With r²SCAN, we obtain for BaMgAlSn2 (I-4m2) (+1.5% shear strain between [001] and [100]) a mean nearest-neighbour distance of 3.022 angstrom, a shortest Mg–neighbor distance in the first coordination shell of 2.866 angstrom and a longest center-to-vertex distance in the Mg coordination polyhedron of 2.882 angstrom.

Calculations on HfSnS2Te2 (P3m1) with HSE06+D3(BJ) yield a lowest zone-centre optic mode frequency (negative when imaginary) of 27.58 cm-1.

With PET-MAD-S 1.6 (machine-learned potential), we obtain for Na2LiInBr2Cl4 (P1) a ΔHf of -1.7 eV per atom.

Calculations on PbLaNaSeTe2 (Cmcm) with r²SCAN yield a lowest zone-centre optic mode frequency (negative when imaginary) of -43.11 cm-1.

With HSEsol, we obtain for FeMn2CoAl2 (I4/mmm) a net magnetic moment μ of 2.0 Bohr magnetons per atom.

With Stillinger-Weber (force field), we obtain for Cd3ZnTe4 (R3m) a polycrystalline shear modulus in the Voigt-Reuss-Hill approximation of 20.01 GPa, a Young's modulus E in the Hill approximation of 52.39 GPa, an elastic stiffness coefficient c11 of 77.79 GPa, an elastic stiffness coefficient c12 of 33.37 GPa, an elastic stiffness coefficient c13 of 29.01 GPa and an elastic stiffness coefficient c33 of 73.60 GPa.

Calculations on NbCoSi (P-62m) with GGA-PBEsol (remark: without LO-TO splitting) yield an ω_max(Γ) of 447 cm-1.

In the lab, Ni3Fe (Pm-3m) shows an ordered moment of 3.1 μB (single crystal, for Fe, 300 K, atomically ordered, neutron scattering). Calculations on L12 Ni3Fe with WC yield an electronic density of states near the Fermi level (within about 0.2 eV) of 0.753 states/eV per atom, an average Fermi velocity of 2.940 10⁵ m/s, a spin polarization near EF of -57.93 % and a maximum spin magnetic moment on a single atom of 2.871 Bohr magnetons.

With r2SCAN+SOC, we obtain for BaRh3Ge2 (P6/mmm) a volume of 18 Å³ per atom.

Measurements on ZnAl2Se4 (I-4) find a band gap of 3.52 eV (at 13 K, by optical spectroscopy, on a single crystal). Calculations on ZnAl2Se4 (P-42m) with DFT-LDA yield a calculated Eg (direct) of 2.206 eV.

Calculations on MgCN2 (R-3m) (-1.6% uniaxial strain along [11-20]) with sX-LDA yield a calculated Eg (direct) of 5.188 eV.

Calculations on Na2Tl2Se5S (Cm) with r²SCAN (remark: doubtful: it relaxed to a cell whose proportions differ from the given one's by over 8%) yield a ΔHf of -0.5 eV per atom.

Calculations on TiTa2Ge6 (C222) with optPBE-vdW yield a volume of 16 Å³ per atom.

Calculations on GeSiC2 (R3m) with DD-RSH-CAM yield a calculated energy band gap of 2.4 eV.

Calculations on famatinite-type Cu3AsSe4 (-0.8% uniaxial strain along [001]) with PET-OMAD-S (machine-learned potential) yield a volume of 21 Å³ per atom.

With SevenNet-l3i5 (machine-learned potential), we obtain for CsRbLi2S2 (P4mm) a volume of 26 Å³ per atom.

Calculations on elpasolite Cs2KScCl6 (Fm-3m) with GGA-PBEsol (remark: without LO-TO splitting) yield an ω_max(Γ) of 303 cm-1.

With PET-OMat-S (machine-learned potential), we obtain for MoW2AlN4 (P3m1) (remark: without LO-TO splitting) an ω_max(Γ) of 903 cm-1.

Calculations on InAl2As3 (Imm2) with PET-MAD-S 1.6 (machine-learned potential) (remark: without LO-TO splitting) yield an ω_max(Γ) of 349 cm-1.

Calculations on In3Ga2N5 (Imm2) with r²SCAN (remark: without LO-TO splitting) yield an ω_max(Γ) of 659 cm-1.

Calculations on LaPtGe3 (I4mm) with MACE-MPA-0 (machine-learned potential) (remark: without LO-TO splitting) yield an ω_max(Γ) of 218 cm-1.

Calculations on Al5N3O3 (Pmm2) with r²SCAN (remark: without LO-TO splitting) yield an ω_max(Γ) of 1026 cm-1.

With HSE, we obtain for MgZn2SeTe2 (P3m1) a me* of 0.16 mₑ.

With GGA-PBEsol, we obtain for zinc-blende MgSe (-1.2% biaxial strain in the (001) plane) a volume of 26 Å³ per atom.